According to hybrid DFT (HSE06), anatase-type SnO2 (space group I41/amd) has a mean atomic volume of 13.5 Å3/atom. In the lab, SnO2 (P42/mnm) shows a volume of 11.92 Å³/atom (diffraction).
At the PBEsol+DMFT level, orthorhombic YNiSn$_2$ (space group Cmcm) shows a largest local d moment surviving at long times in the paramagnet of 0.048 μB, a maximum equal-time d-shell moment of 0.937 μB and a quasiparticle mass enhancement 1/Z of 1.099.
At the MACE-MPA-0 (machine-learned potential) level, hexagonal WRu$_5$ (space group P$\bar{6}$2m) shows a frequency of the lowest Γ-point optical mode (negative values denote imaginary frequencies) of 108.8 cm-1.
At the rev-vdW-DF2 level, NOIF4 (space group I4cm) (at 1 GPa) (remark: doubtful) shows a hole eff. mass (directional harmonic avg.) of 6.662 m_e.
At the rev-vdW-DF2 level, orthorhombic CFN (space group Pmmn) shows a mean atomic volume of 16.9 Å3/atom.
According to rev-vdW-DF2, Ge2TeSe6 (space group C2/m) (+1.6% biaxial strain in the (010) plane, other dimensions held) has a theoretical electronic band gap of 0.00 eV.
According to DFT (PBEsol), tetragonal MoIr$_3$ (space group I4/mmm) has an E$_f$ of -0.24 eV per atom.
At the DFT (r2SCAN) level, trigonal Ni$_7$PtSn$_8$ (space group P$\bar{3}$m1) shows a mean atomic volume of 17.5 Å3/atom.
At the DFT (PBEsol) level, cubic Sn$_2$MnReO$_6$ (space group Fm$\bar{3}$m) (remark: doubtful) shows an E$_f$ of -1.32 eV per atom.
According to DFT (r2SCAN), Zr3Pd2PtIn3 (space group P-62m) has a theoretical electronic band gap of 0.00 eV.
At the r²SCAN+rVV10 level, tetragonal Co$_2$Cu$_2$Al$_3$ (space group I4mm) shows a total magnetic moment per atom of 0.18 Bohr magnetons per atom.
At the hybrid DFT (HSE06) level, trigonal In$_3$Al$_3$P$_5$Sb (space group P3m1) (remark: doubtful) shows a theoretical electronic band gap of 0.21 eV.
At the PET-OMat-S (machine-learned potential) level, monoclinic In$_3$Al$_2$P$_5$ (space group C2/m) shows a mean atomic volume of 19.1 Å3/atom.
At the DFT (r2SCAN) level, orthorhombic Al$_8$Te$_3$Se (space group Amm2) (remark: doubtful: it relaxed to a cell whose proportions differ from the given one's by over 8%) shows a mean atomic volume of 23.2 Å3/atom.
According to DFT-LDA, tetragonal BaCa$_3$S$_4$ (space group P4/mmm) has a m$_e$* of 0.42 m_e.
At the TPSS level, rhombohedral Cd$_3$Zn$_2$Se$_2$Te$_3$ (space group R3m) shows a theoretical E$_g$ (direct) of 0.546 eV.
At the BEEF-vdW level, rhombohedral SnPbAs$_2$ (space group R3m) shows an E$_f$ of 0.09 eV per atom.
According to DFT (PBEsol), rhombohedral Sr$_2$AuP (space group R3m) (same cell size and shape as Ba$_2$AuP) has a G$_H$ of 10.80 GPa, a Young's modulus (Voigt–Reuss–Hill average) of 26.91 GPa, an elastic stiffness constant C$_{11}$ of 42.37 GPa, an elastic stiffness constant C$_{12}$ of 12.14 GPa and an elastic stiffness constant C$_{13}$ of 5.81 GPa.
According to hybrid DFT (HSE06), In3BiO7 (space group Cmcm) has a theoretical E$_g$ (direct) of 1.219 eV.
According to PET-OMat-S (machine-learned potential), La5PSb4 (space group I4/mmm) (+1.2% biaxial strain in the (001) plane) has a mean atomic volume of 34.4 Å3/atom.
At the MACE-MPA-0 (machine-learned potential) level, orthorhombic CrCu$_2$ (space group Pnma) (remark: not the ground state) shows an E$_f$ of 0.27 eV per atom.
At the r²SCAN+D3(BJ) level, monoclinic Mg$_3$LuSc$_2$N$_3$O$_3$ (space group C2/m) shows a hole eff. mass (directional harmonic avg.) of 0.314 m_e.
At the rVV10 level, tetragonal CS$_2$ (space group P4$_2$/mnm) (remark: doubtful) shows a m$_e$* of 1.04 m_e.
According to DFT-LDA, trigonal NbMoTe$_4$ (space group P$\bar{3}$m1) has a mean atomic volume of 24.7 Å3/atom.